Calculated properties

When AuIn2ScO6 (space group P-1, no. 2) is calculated with r²SCAN, the formation energy per atom is -1.9 eV per atom.
When half-Heusler RuNbSb (space group F-43m, no. 216) (biaxial ε∥ = -3.6%, (001) plane) is calculated with PBEsol+DMFT, the largest lasting magnetic moment of any d shell in the paramagnetic regime is 0.000 μB and the largest instantaneous d-shell moment m_inst is 1.697 μB.
When TaAgAl (space group I4mm) is calculated with LDA, the computed bandgap is 0.0 eV.
We ran r²SCAN on AuPtPd2 (space group P4/mmm, no. 123) (constrained to the Pd2CoAu lattice) and found that its density of states within about 0.2 eV of the Fermi energy is 1.394 states/eV per atom and its Fermi velocity averaged over the Fermi surface is 2.905 10⁵ m/s.
When Pt3MoMg2 (space group P4/mmm, no. 123) is calculated with r²SCAN, the (ρλ)_c is 16.83 10⁻¹⁶ Ω m².
When Sc4P3S (space group Cmmm, no. 65) is calculated with PBEsol, the computed bandgap is 0.0 eV.
We ran PBEsol on BiSbIn2S6 (space group Pm, no. 6) and found that its D_calc is 5.071 g/cm^3, its average nearest-neighbour interatomic distance is 2.618 Å, its a-axis length is 6.576 Å, its unit-cell parameter b is 3.847 Å, its c lattice constant is 9.746 Å and its mean bond length at the Bi site for 6-fold coordination is 2.814 Å.
When Mg4ZnO5 (space group R-3m) (at 6 GPa) is calculated with PBEsol, the frequency of the lowest Γ-point optical mode (negative values denote imaginary frequencies) is 115.0 1/cm, the isotropic average of the lattice thermal conductivity tensor at 300 K is 18.00 W/m·K, the lattice thermal conductivity perpendicular to the c axis at 300 K is 22.06 W/m·K, the c-axis κ_lat at 300 K is 9.874 W/m·K and the mean phonon thermal conductivity κph at 300 K, excluding phonon-isotope scattering is 19.21 W/m·K.
When galena (PbS) (space group Fm-3m, no. 225) is calculated with PBEsol, the VRH Poisson's ratio is 0.271, the polycrystalline P-wave velocity is 3.640 km/s, the aggregate shear-wave velocity VS is 2.040 km/s and the elastic Debye temperature θD is 228.8 K. When it is measured, the Poisson's ratio is 0.27 (polycrystal, PECS sintered), the longitudinal speed of sound is 3460 m/s (NaCl type), the transverse speed of sound is 1910 m/s (NaCl type) and the Debye temperature is 225 K (cubic NaCl, calorimetric, 3-D Debye fit to heat capacity, 50 K to room temperature).
We ran SevenNet-l3i5+D3(BJ) (machine-learned potential) on BiOF (space group P3m1, no. 156) and found that its frequency of the lowest Γ-point optical mode (negative values denote imaginary frequencies) is 106.3 1/cm.
We ran HSE06+BSE on AlGa4BN6 (space group R3, no. 146) and found that its n(589 nm) with excitonic effects is 2.394.
When WMoCoAl (space group F-43m) is calculated with MACE-MPA-0 (machine-learned potential), the polycrystalline P-wave velocity is 5.570 km/s, the aggregate shear-wave velocity VS is 2.511 km/s and the elastic Debye temperature θD is 350.6 K.
When 2H-CuAlO2 (space group P63/mmc) (-1.2% biaxial strain in the (11-20) plane) is calculated with PBEsol (remark: without LO-TO splitting), the highest-frequency Γ mode without LO–TO splitting is 853 1/cm. Experimentally, unstrained CuAlO2 (delafossite, R-3m) has a highest zone-centre phonon of 767 cm⁻¹ (powder, Raman spectroscopy).
We ran SG4 on Zn4Au3Ag3 (space group C2/m, no. 12) and found that its formation energy per atom is -0.2 eV per atom.
When WRe2S2Se4 (space group Cm) is calculated with HSE06+D3(BJ), the computed direct band gap is 0.941 eV and the directional harmonic mean hole mass ⟨1/mh*⟩⁻¹ is 1.224 m0.
We ran r2SCAN+SOC on Zn2AgY3 (space group P-3m1, no. 164) and found that its formation energy per atom is -0.4 eV per atom.
When Ga5In2P3As4 (space group R3m, no. 160) is calculated with PBEsol, the V/N is 23 A^3/atom.
We ran evGW0@r2SCAN on Zn2MgS3 (space group I-4m2, no. 119) (+0.75% shear, axes [001] and [110]) and found that its computed bandgap is 4.2 eV.
When Ga2Ru3Mn (space group P-3m1, no. 164) (constrained to the MnNi3Ga2 lattice) is calculated with SevenNet-0 (machine-learned potential) (remark: without LO-TO splitting), the highest-frequency Γ mode without LO–TO splitting is 270 1/cm.
We ran HSE06 on TiMnRu2 (space group P4/mmm) and found that its computed bandgap is 0.0 eV.
We ran vdW-DF3-opt2 on KAgH2 (space group R3m, no. 160) and found that its formation energy per atom is 0.2 eV per atom.
We ran PBEsol on SrGaAlTe2S2 (space group Pnc2) and found that its conduction-band effective mass is 0.33 m0.
When Mg2BaP2 (space group P-3m1, no. 164) is calculated with PBEsol, the ΔE (vs. I4/mmm phase) is -30.84 meV/atom.
We ran PET-MAD-S 1.6+D3(BJ) (machine-learned potential) on FrAgHgS2 (space group I-4m2) and found that its C44 is 17.66 GPa, its VRH Poisson's ratio is 0.282, its polycrystalline P-wave velocity is 2.715 km/s, its aggregate shear-wave velocity VS is 1.496 km/s and its elastic Debye temperature θD is 164.7 K.